crystal; space group; case; theory; remark; calculated band gap [eV]; observed
BeGeP2; Fdd2; -; GW (G0W0@r²SCAN); -; 1.8; -
VO2; P-1; -; HSE; doubtful; 1.7; band gap = 0.6 eV (infrared micro-reflectance and micro-ellipsometry)
SrNi4P2; P42/mnm; (001) surface, 8.7 Å film; HSE; -; 0.0; -
DySe; Fm-3m; -; HISS; -; 0.0; -
PdPtGe; P4/nmm; -; GGA-PBEsol; -; 0.0; -
ZrIr; Cmcm; (001) surface, 8.6 Å film; r²SCAN+SOC; -; 0.0; -
cubic Mn₃Cr₈Si₅; Pm3̄m; -; GGA-PBEsol; doubtful; 0.0; -
rhombohedral CrSb₃S₈; R3̄m; ultrathin sheet, 2 layers; r²SCAN+rVV10; -; 0.0; -
trigonal Ga₄NP₂As; P3m1; (112̄0) face, 3.7 Å film; LDA; -; 2.2; -
tetragonal Nb₅In; P4/mmm; (101) face, 9.6 Å film; HISS; -; 0.0; -
rhombohedral PdAuIn; R3̄m; -; r²SCAN; -; 0.0; -
tetragonal TaMo; P4/nmm; (100) face, 8.0 Å film; r²SCAN+SOC; -; 0.0; -
monoclinic HfTaS₂Se₂; C2/m; ultrathin sheet, 2 layers; r²SCAN+D3(BJ); -; 0.0; -
ScZrRuCo; F-43m; (110) surface, 4.5 Å film; r²SCAN; -; 0.0; -
rhombohedral Mg₃Ni₂In₂; R3̄m; (112̄0) face, 11.2 Å film; HSE; -; 0.0; -
monoclinic Sc₅Ga₂N₇; C2/m; (001) face, 13.7 Å film; LDA; -; 1.0; -
trigonal La₃Ga₅SnO₁₄; P321; -; r²SCANh; -; 5.0; band gap = 4.6 eV (langasite family)
BaBi2O4; R-3m; sheet, 2 layers; HSE06+D3; -; 3.3; -
La2Rh; -; (11-20) film, about 8 Å thick; r²SCAN; -; 0.0; -
C14 Nb₂Ni₃Si; -; (101̄0) face, 8.3 Å film; HSE; -; 0.0; -
tetragonal Mo₂RuNi; I4/mmm; (100) face, 7.6 Å film; rMS-RPBEl; -; 0.0; -
Ti3Nb3GeSi2; P-62m; (10-10) surface, 17.7 Å film; r²SCAN+D3(BJ); -; 0.0; -
BaSr3S4; P4/mmm; (110) surface, 6.1 Å film; HSE; -; 3.5; -
monoclinic TaSnSe₄; C2/m; -; HISS; -; 0.0; -
tetragonal Pd₈In; I4/mmm; -; HSE; -; 0.0; -
tetragonal PuOBr; P4/nmm; (100) face, 4.0 Å film; GGA-PBEsol; doubtful: the gap is so narrow that the bands may be crossed or inverted; 0.0; -
Y3PtPd2In3; P-62m; (10-10) surface, 19.7 Å film; HSE; -; 0.0; -
orthorhombic TaW₂Mo; Imm2; (010) face, 4.5 Å film; HSE; -; 0.0; -
Al2BP3; Imm2; (100) surface, 7.2 Å film; r²SCAN+D3(BJ); -; 1.2; -
monoclinic Ta₂TiVFe₂; C2/m; -; HISS; -; 0.0; -
CaMgAu₂; -; slab model of the (101̄0) surface, about 9 Å thick (on the ordered crystal's own axes), with Zn for the outermost Au; HSEsol; -; 0.0; -
Ir₃Rh; -; slab model of the (0001) surface, about 11 Å thick, with Cu for the outermost Ir; LDA; -; 0.0; -